Calculations on the calcium chromium oxide CaCrO4 in I4_1/amd with PET-OMAD-S (machine-learned potential) yield a bulk modulus of 75 GPa. In experiments on CaCrO4 (I41/amd), the bulk modulus is 103.7 GPa (powder, energy-dispersive X-ray diffraction in a diamond anvil cell).

With EAM (force field), we obtain for Fe2Pd3Au in P4/mmm a lowest optical phonon at the zone centre (negative if imaginary) of 65.65 cm⁻¹.

With r2SCAN+D3(BJ), we obtain for Ca2Sb2O7 in C2/m a calculated smallest direct gap of 3.374 eV.

With LDA, we obtain for the cadmium zinc telluride Cd3Zn2Te5 in Imm2 a volume of 30.9 Å³ per atom.

With revTPSS, we obtain for the titanium ruthenium iron germanide TiRuFeGe in F-43m (remark: doubtful: the gap is so narrow that the bands may be inverted) an electron effective mass of 1.16 electron masses.

With PET-MAD-S 1.6 (machine-learned potential), we obtain for Mg2SnGeP4 in I-4 an elastic constant C44 of 41.20 GPa, a Poisson's ratio (Hill average) of 0.297, a longitudinal speed of sound in a polycrystal of 5.638 km/s, a transverse speed of sound in a polycrystal of 3.030 km/s and an elastic Debye temperature of 350.9 K.

With r²SCAN, we obtain for AlB3Sb2As2 in Cm a density of 5.154 g/cm³, a mean distance to the nearest neighbour of 2.197 Å, a lattice constant a of 12.28 Å, a lattice constant b of 3.676 Å, a lattice constant c of 6.558 Å and a β of the conventional cell of 99.65 °.

With r²SCAN, we obtain for Cd3Zn2Se2Te3 in Imm2 an electron effective mass of 0.10 electron masses.